Calculated properties

Compound, Space group, Case, Theory, Mean atomic volume [Å3/atom], observed
PbAl, C2/m, -, EAM (force field), 24.5, -
rock-salt TiN, -, -, GGA-PBE, 9.6, volume = 9.49 Å³/atom (diffraction)
La2SSe2, P-6m2, -, GGA-PBE, 35.1, -
ordered Cd0.25Zn0.75S0.5Se0.5, P3m1, "biaxial ε∥ = -1.2%, (0001) plane", SevenNet-l3i5 (machine-learned potential), 23.0, -